Computed values

* SrCaSn2O6 (#123), on the lattice of SrCaTi2O6: GGA-PBE calculated band gap 2.96 eV
* SnSeTe, atomically thin sheet, on the lattice of MoSeTe: WC calculated band gap 0.00 eV
* LiBiO2 (P4mm): HSEsol calculated band gap 2.17 eV
* Pb2AlNbO6 (#123): GGA-PBE calculated band gap 0.93 eV
* Zn2SnGeO6 (#146): r²SCAN calculated band gap 2.18 eV
* NaHHf2O5 (#8): HSEsol calculated band gap 4.33 eV
* GaAlN2 (#123), -1% uniaxial strain along [001]: MS2 calculated band gap 1.24 eV
* sphalerite-type cadmium telluride, -1.6% uniaxial strain along [001]: HSE calculated band gap 1.42 eV; vs lab value: unstrained CdTe (zincblende, F-43m): band gap 1.4 eV
* RbAlSiO4 (P63), +3% uniaxial strain along [11-20]: HSE06@PBE calculated band gap 6.09 eV
* SbBiSeTe2, atomically thin sheet: DFT-LDA calculated band gap 0.65 eV
* MgZnO2 (#141), +1% uniaxial strain along [100]: GLLB-SC calculated band gap 3.83 eV; vs lab value: MgZnO2 (alloy, P63mc): band gap 4.5 eV (film)
* RbLiPb2Cl6 (#123), at 3 GPa: HSE06@PBE calculated band gap 2.39 eV
* AlGa2P3 (#9): GGA-PBE calculated band gap 1.74 eV
* rock-salt cadmium(II) sulfide: optB88-vdW (remark: doubtful: the gap is so narrow that the bands may be crossed or inverted) calculated band gap 0.13 eV; vs lab value: CdS (P63mc): band gap 2.42 eV
* Zr3SeS5, atomically thin sheet: GGA-PBE calculated band gap 0.96 eV
* HgCd2S2Se (#156): PBE0 calculated band gap 1.63 eV